Calculated properties

CrInBr3 in P21/c, #14 by DFT-PBE => maximum site-projected spin moment 3.404 μB
Ti2NiMnO6 in R3, #146, +2.25% [11-20]/[0001] shear strain by PBEsol+U => maximum site-projected spin moment 4.487 μB
Al2CuCr3C in Fd-3m, #227 by DFT-PBE => maximum site-projected spin moment 1.180 μB
CdCl2-type NiCl2, (0001) in-plane biaxial strain of +1% by DFT-r2SCAN => maximum site-projected spin moment 1.604 μB [experiment: unstrained NiCl2 (CdCl2 type, R-3m): ordered moment 2.11 μB (for Ni)]
alpha-MnO2, ferromagnetic (001) sheets with alternating magnetization by DFT-PBE => maximum site-projected spin moment 2.610 μB, energy relative to the FM-initialized state -72.60 meV per Mn atom [experiment: MnO2 (P42/mnm): ordered moment 2.34 μB (for Mn)]
Co3CrC3 in P63/mmc, #194 by DFT-PBE => maximum site-projected spin moment 1.430 μB
Mn2Sr2O5 in Pbam, #55, (010) in-plane biaxial strain of +1.5% by SCAN (remark: not the ground state) => maximum site-projected spin moment 3.617 μB [experiment: unstrained Mn2Sr2O5 (Pbam): ordered moment 3.44 μB (for Mn, 20 K, neutron powder diffraction)]
Ni20Mg3P6 in Fm-3m, #225 by DFT-PBE => maximum site-projected spin moment 0.000 μB
Fe2ScLuO6 in P1, #1 by DFT-r2SCAN => maximum site-projected spin moment 4.040 μB [experiment: Fe2ScLuO6 (alloy, P63cm): ordered moment 3.5 μB (for Fe, 5 K, neutron powder diffraction)]
LiMnNbO4 in P4322 by revPBE => maximum site-projected spin moment 4.056 μB
FeNaRb2F6 elpasolite by BLYP => maximum site-projected spin moment 4.125 μB
CrN in I4/mmm, #139, (100) in-plane biaxial strain of +2.4% by DFT-PBEsol => maximum site-projected spin moment 2.201 μB, energy difference ΔE with respect to the unstrained lattice 15.12 meV per atom, direction-averaged in-plane stress σip (positive for tension) 11.67 GPa [experiment: unstrained CrN (NaCl type): ordered moment 2.4 μB (for Cr, low temperature, neutron diffraction)]
FeSbO4 in F222, #22 by DFT-r2SCAN => maximum site-projected spin moment 3.863 μB
CoK3F6 in Fm-3m, #225, biaxially strained by +4.5% in the (001) plane, cell otherwise fixed by DFT-PBE => maximum site-projected spin moment 3.209 μB
FePbCaSrO6 in F-43m, #216 by DFT-PBE => maximum site-projected spin moment 2.807 μB
VTi2HfO8 in P2, #3, [010] axis strained uniaxially by -1% by DFT-PBE => maximum site-projected spin moment 0.884 μB
Ga2NiO4 in R3m, #160, [0001] axis strained uniaxially by +0.75% by DFT-PBE => maximum site-projected spin moment 1.484 μB, energy difference ΔE with respect to the unstrained lattice 0.370 meV per atom, tension-positive uniaxial stress 1.691 GPa
V6KO15F in Amm2, #38 by DFT-r2SCAN => maximum site-projected spin moment 0.030 μB
MgCoF4 in Cmmm by DFT-HSE06 => maximum site-projected spin moment 2.782 μB
Be9V6Mn6Cu8 in Fm-3m by DFT-PBE => maximum site-projected spin moment 2.770 μB
VSc11As4P4 in P4/m, #83 by DFT-PBE => maximum site-projected spin moment 1.650 μB
CrVO4-type PVO4 in Cmcm by PW91 (remark: not the ground state) => maximum site-projected spin moment 1.910 μB [experiment: ordered moment 0.8 μB (for V, at 2 K, by neutron diffraction, on a powder)]
Cr6Cd2BaO12 in P-6, #174 by PBE+U => maximum site-projected spin moment 2.980 μB
MoK3I6 in Fm-3m, #225, with the lattice vectors of K3MoBr6 by HSE06@PBE => maximum site-projected spin moment 2.228 μB